DFT results

Compound & Space group & Case & Functional & Remark & Result & observed \\
\hline
cubic PdGe (palladium monogermanide) & F-43m & - & r²SCAN & - & density of states within about 0.2 eV of the Fermi level 0.450 states/eV per atom; mean Fermi velocity 9.511 10⁵ m/s; energy relative to the Pnma structure 467.4 meV/atom & - \\
monoclinic Cu2GeSe3 (copper germanium selenide) & Cc & uniaxial strain ε = +0.5% along [100] & HSE06 & - & theoretical band gap 0.4 eV & unstrained Cu2GeSe3 (Cc): band gap 0.81 eV (300 K, optical absorption edge) \\
orthorhombic Fe1 Mn4 Ni3 & Pmmm & uniaxial strain ε = +2% along [010] & PBEsol & - & density of states within about 0.2 eV of the Fermi level 0.957 states/eV per atom; spin polarisation near the Fermi level 2.11 %; largest spin moment on one atom 3.418 μB; energy relative to the unstrained cell 2.571 meV/atom; uniaxial stress, positive in tension 3.643 GPa & - \\
hexagonal Ca1 H6 Lu1 Na1 & P-6 & under biaxial strain of -0.8% in the (11-20) plane & PBEsol & - & volume 10 Å³/atom & - \\
monoclinic Cd2 Pb3 V1 Zn1 & C2/m & keeping the VZnCd2Ga3 lattice & HSE12 & - & theoretical band gap 0.0 eV & - \\
Na2PbHfSe4 & P2/m & - & PET-OMat-S (machine-learned potential) & - & formation energy -1.1 eV/atom & - \\
tetragonal La2 O2 Sb1 & I4/mmm & - & PBEsol & - & density of states within about 0.2 eV of the Fermi level 0.170 states/eV per atom & - \\
NiCuAl2 & Imm2 & +3% biaxial strain in the (001) plane & PBEsol & - & density of states within about 0.2 eV of the Fermi level 0.391 states/eV per atom; mean Fermi velocity 6.521 10⁵ m/s; energy relative to the unstrained cell 16.96 meV/atom; mean in-plane stress, positive in tension 6.880 GPa & - \\
tetragonal Au9 Mn1 Ta2 & P4/mmm & - & PET-OMat-S (machine-learned potential) & - & elastic constant C44 19.04 GPa; Poisson's ratio (Hill average) 0.445; longitudinal speed of sound in a polycrystal 2.984 km/s; transverse speed of sound in a polycrystal 0.941 km/s; elastic Debye temperature 122.0 K & - \\
1T-molybdenum disulphide & P-3m1 & - & HSE06+D3(BJ) & - & density of states within about 0.2 eV of the Fermi level 0.270 states/eV per atom; mean Fermi velocity 5.611 10⁵ m/s & - \\
orthorhombic Al6 As5 B1 P2 & Imm2 & under biaxial strain of -0.5% in the (001) plane & r²SCAN & - & lattice constant a 3.842 Å; lattice constant b 3.851 Å; lattice constant c 39.16 Å; density 3.492 g/cm³; mean distance to the nearest neighbour 2.362 Å; shortest distance from Al to its first shell of neighbours 2.362 Å & - \\
tetragonal Co1 Pd5 Si3 & I-4m2 & - & LDA & - & density of states within about 0.2 eV of the Fermi level 0.338 states/eV per atom & - \\
WNi3 & Pmmn & - & r²SCAN & - & formation energy -0.1 eV/atom & - \\
tetragonal Ni4 Ta3 & I4/mmm & +2% strain along the [100] axis, no transverse cell relaxation & PBEsol+DMFT & - & largest lasting moment of a d shell in the paramagnet 0.046 μB; largest instantaneous moment of a d shell 1.045 μB; mass enhancement of the quasiparticles 1.139 & - \\
WCo3Si5 & I-4m2 & - & r²SCAN & - & density 7.036 g/cm³; mean distance to the nearest neighbour 2.326 Å; lattice constant a 3.805 Å; lattice constant c 16.33 Å; mean distance from the W site to its 4 nearest neighbours 2.342 Å & - \\
monoclinic C10H4Bi2S2 & P2_1/c & under biaxial strain of +2% in the (001) plane & SG4 & - & density of states within about 0.4 eV of the Fermi level 0.101 states/eV per atom & - \\
orthorhombic As1 Cu2 K1 O4 & I222 & - & MACE-MPA-0 (machine-learned potential) & - & volume 15 Å³/atom & - \\
NaHg2GaO4 & I-42m & - & vdW-DF3-opt1 & - & volume 15 Å³/atom & - \\
tetragonal Cd1 In5 La1 & P4/mmm & - & SevenNet-0 (machine-learned potential) & - & shear modulus (Hill average) 9.08 GPa; Young's modulus (Hill average) 25.21 GPa; elastic constant C11 47.84 GPa; elastic constant C12 27.94 GPa; elastic constant C13 35.30 GPa; elastic constant C33 45.91 GPa & - \\
CoAl8 & I4/mmm & - & WC & - & volume 15 Å³/atom & - \\
Mg4HgS4Te & Cm & - & r²SCAN & - & density 3.689 g/cm³; mean distance to the nearest neighbour 2.497 Å; lattice constant a 13.71 Å; lattice constant b 4.160 Å; lattice constant c 10.13 Å; β of the conventional cell 120.4 ° & - \\
AgAlSe2O8 & C2/m & - & HSE06 & doubtful & hole mass (harmonic mean over directions) 3.986 m_e & - \\
rhombohedral Au2 Co1 Ga1 Sc4 & R-3m & - & PBEsol & - & formation energy -0.6 eV/atom & - \\
rhombohedral ordered Hg0.75Mg0.25Te & R3m & - & HSE06 & - & theoretical band gap 0.4 eV & - \\
tetragonal F5 Ni1 Rb2 & P4/mmm & in the ferromagnetic phase & OFR2 & - & theoretical band gap 0.2 eV & - \\
monoclinic Ba1 Ge2 O3 & C2/c & at p = 2 GPa & PBEsol & - & volume 18 Å³/atom & - \\
rhombohedral In1 Nb3 Ru4 & R-3m & - & MACE-MPA-0 (machine-learned potential) & - & elastic constant C44 45.30 GPa; Poisson's ratio (Hill average) 0.379; longitudinal speed of sound in a polycrystal 5.095 km/s; transverse speed of sound in a polycrystal 2.251 km/s; elastic Debye temperature 299.0 K & - \\
tetragonal ordered TaPdAl0.5In0.5 & P-4m2 & - & MS1 & - & formation energy -0.2 eV/atom & - \\
NbW3S3Se5 & P3m1 & - & r²SCAN+D3(BJ) & - & density of states within about 0.4 eV of the Fermi level 0.216 states/eV per atom & - \\
Y2Hf3N4 & P-3m1 & - & r²SCAN & - & density 10.06 g/cm³; mean distance to the nearest neighbour 2.288 Å; lattice constant a 3.298 Å; lattice constant c 13.48 Å; mean distance from the Y site to its 6 nearest neighbours 2.430 Å & - \\
Co3GaGe2 & P6/mmm & - & MACE-MPA-0 (machine-learned potential) & - & volume 14 Å³/atom & - \\
Al6Se5S & P3m1 & -1.5% biaxial strain in the (0001) plane & rev-vdW-DF2 & - & electron effective mass 0.46 m_e & - \\